Computed values

When TaNi2Te2 (Pnma) is calculated with a learned potential, at 300 K with vibrations, on a structure that the potential relaxed and DFT didn't, the V(300 K) from an ML potential including phonons is 19.74 A^3/atom. Experimentally, it has a volume of 19.68 Å³/atom (diffraction).